{"formula": "Mg7Li", "sg": "P-6m2", "xc": "DFT-PBEsol", "average volume per atom [Å³/atom]": 22.0}
{"formula": "AgLaNCl", "sg": "R3m", "case": "+1% biaxial strain in the (0001) plane", "xc": "SevenNet-l3i5 (machine-learned potential)", "average volume per atom [Å³/atom]": 21.3}
{"formula": "RuFe3Si4", "sg": "R3", "xc": "DFT (LDA)", "average volume per atom [Å³/atom]": 11.1}
{"formula": "ordered Hg0.8Zn0.2Te", "sg": "R3m", "xc": "BLYP", "average volume per atom [Å³/atom]": 37.9}
{"formula": "CuMg4As3", "sg": "P-6m2", "case": "at 6 GPa", "xc": "SevenNet-0 (machine-learned potential)", "remark": "doubtful: it relaxed to a cell whose proportions differ from the given one's by over 8%", "average volume per atom [Å³/atom]": 18.9}
{"formula": "BaNCSCl", "sg": "P21/m", "case": "+3% uniaxial strain along [010]", "xc": "PET-OMat-S+D3(BJ) (machine-learned potential)", "average volume per atom [Å³/atom]": 23.3, "experiment": "unstrained BaNCSCl (P21/m): volume = 23.32 Å³/atom (diffraction)"}
{"formula": "K2NiF4-type K2MgF4", "xc": "PBE+U", "average volume per atom [Å³/atom]": 15.4}
{"formula": "Ga7AlP6Sb2", "sg": "Pm", "case": "-3% biaxial strain in the (001) plane", "xc": "MACE-MPA-0 (machine-learned potential)", "average volume per atom [Å³/atom]": 22.2}
{"formula": "Ti4NbN5", "sg": "R-3m", "case": "-1.6% uniaxial strain along [0001]", "xc": "PET-OMat-S (machine-learned potential)", "average volume per atom [Å³/atom]": 9.8}
{"formula": "ZrMoS3Te", "sg": "P3m1", "xc": "PBE+D3(BJ)", "average volume per atom [Å³/atom]": 20.4}
{"formula": "WC-type MoN", "sg": "P-6m2", "case": "+0.8% biaxial strain in the (0001) plane", "xc": "DFT (LDA)", "average volume per atom [Å³/atom]": 9.9, "experiment": "unstrained MoN (P63mc): volume = 10.01 Å³/atom (diffraction)"}
{"formula": "PbZnS2", "sg": "R-3m", "xc": "DFT-PBEsol", "average volume per atom [Å³/atom]": 20.3}
{"formula": "ordered Sn0.25Si0.75", "sg": "Fmm2", "case": "+2% uniaxial strain along [001]", "xc": "DFT-PBEsol", "average volume per atom [Å³/atom]": 24.7}
{"formula": "dimercury sulfate (Hg2SO4)", "sg": "P2/c", "case": "-3% biaxial strain in the (001) plane", "xc": "rev-vdW-DF2", "average volume per atom [Å³/atom]": 16.7, "experiment": "unstrained Hg2SO4 (P2/c): volume = 16.59 Å³/atom (295 K, diffraction)"}
{"formula": "Rb2PtC2", "sg": "P-3m1", "xc": "DFT-r2SCAN", "average volume per atom [Å³/atom]": 26.3, "experiment": "volume = 26.08 Å³/atom (diffraction)"}
{"formula": "ordered CsPbCl1.5I1.5", "sg": "P-4m2", "xc": "MACE-MPA-0 (machine-learned potential)", "average volume per atom [Å³/atom]": 45.7}